Compound, Symmetry, System, experiment, Functional, Calculated lowest direct bandgap [eV]
matlockite (PbFCl), -, ε_biax = -1% in the (100) plane, "unstrained PbFCl (P4/nmm): band gap = 5.2 eV (single crystal, reflection spectroscopy)", HSE06@PBE, 4.532
Al2MgSiO6, No. 164, -, -, LDA (VWN), 1.476